First-principles data

PBEsol predicts that ordered HgS0.4Se0.4Te0.2 (100) (Imm2) (film 8.7 angstroms in thickness) has an electron affinity (EA) of 4.73 eV.

PBEsol gives Sc4PdPtCd2Zn4 (Cm) a heat of formation of -0.51 eV atom⁻¹.

SevenNet-l3i5 (machine-learned potential) gives TaTi2Ge2Si4 (P2) a heat of formation of -0.48 eV atom⁻¹.

Experimentally, Li3Sb (P63/mmc) has a band gap of 1.0 eV (hexagonal, n-type). PBE+D3 predicts that Li3Sb (P63/mmc) has a calculated band-gap energy of 0.34 eV.

rev-vdW-DF2 gives neutral interstitial Ge in ordered Si2.5Ge0.5C2 (Cm) (supercell of 30 atoms) (remark: doubtful: the average over energy may be far from the value at the Fermi level itself, and can even change the other way) a DOS near EF (about ±0.4 eV) of 0.099 states/eV per atom.

PBEsol predicts that a neutral Te-on-Hf antisite defect in a sheet of HfTe2 (36-atom host supercell, Te-rich regime) has an energy of formation of 0.91 eV.

PBE+D3(BJ) predicts that a freestanding sheet of ordered Sn0.5Ge0.5Bi2Te4 (Cm) (1 ML) (remark: doubtful) has an E_vac − E_VBM of 5.07 eV.

WC predicts that TiCrO4 (010) (Cmmm) (film 9.7 angstroms in thickness) has a work function Φ of 5.88 eV.

PBE predicts that Mg2CdZn3O6 (Pm) has a conduction-band effective mass of 0.20 m_0.

revPBE gives BaSr (Pm-3m) an average volume per atom of 55.9 A^3/atom.

r²SCAN+D3(BJ) gives the (110) surface of CuP2 (P21/c) (3.5 Å film) an electron affinity (EA) of 4.55 eV.

PBE gives ordered Ga0.75Al0.25As (Amm2) a unit-cell edge length a of 4.066 Å, a unit-cell parameter b of 8.123 Å and a lattice constant c of 11.47 Å.

PBEsol predicts that the (001) surface of orthorhombic NiGe (Pnma) (11.5 Å film) has a mean nearest-neighbour distance of 2.331 Å, a height difference between the highest and lowest nuclei in the film of 10.28 Å and a minimum interatomic distance of 2.316 Å.

PET-OMat-S+D3(BJ) (machine-learned potential) predicts that substitutional Br on the S site (site 3 of 3) in Hf2ZrS3Se3 (P3m1) (1 of 12 replaced) has a substitution energy E_sub of 0.21 eV.

In experiments on SnS2 (P-3m1), the band gap is 2.22 eV (CdI2 type, single crystal, 300 K, indirect, allowed transitions, optical absorption). HSE06@PBE predicts that 2H-SnS2 has a calculated band-gap energy of 2.04 eV.

PBE+D3(BJ) predicts that Al2NP (11-20) (R-3m) (film 9.4 angstroms in thickness) (remark: doubtful) has a work function Φ of 4.54 eV.

PBE predicts that the (11-20) surface of HfTa (R-3m) (6.1 Å film) has a work function Φ of 2.88 eV.

PBE predicts that a neutral Ge-on-Si antisite defect in ordered Ge1.5Si1.5N4 (P-6) (supercell of 28 atoms) has an average outward relaxation of the first-neighbor shell around the defect of 0.085 Å and a largest displacement magnitude among host-lattice atoms of 0.097 Å.

PBEsol predicts that SnSi2Ge3 (11-20) (P3m1) (8.1 Å film with H-terminated surfaces) has an E_vac − E_VBM of 4.53 eV.

MACE-MPA-0 (machine-learned potential) gives double perovskite LiSr2ReO6 (100) (I4/m) (film 8.3 angstroms in thickness) a γ_surf of 0.95 J m-2.

PBE predicts that the (100) surface of tetragonal ZrOS (P4/nmm) (9.0 Å film) has an electron affinity (EA) of 4.34 eV.

Experimentally, bulk RuB2 (orthorhombic layered, puckered boron honeycomb, Pmmn) has a band gap of 0 eV (metallic, no gap). rVV10 gives RuB2 (100) (Pmmn) (film 5.7 angstroms in thickness) a calculated band-gap energy of 0.00 eV.

As measured, TaVO5 (Pnma) has a volume of 16.19 Å³/atom (diffraction). r2SCAN gives TaVO5 (P21/m) an average volume per atom of 12.9 A^3/atom.

r2SCAN predicts that a neutral Ir-on-Sb antisite in IrSb3 (Im-3) (32-atom cell, Sb-rich) has an energy of formation of 4.45 eV.